Computed values

1. Cl₂IK (R-3m): r²SCAN cell volume per atom 41.8 A^3/atom [experimental value: Cl2IK (P21/c): volume 33.47 Å³/atom (diffraction)]
2. Ho3Mg2N4 (R-3m): r²SCAN calculated density 8.24 g/cm3, ΔE vs. competing phases 113 meV per atom, electronic density of states at the Fermi level N(EF) 0.10 per eV per atom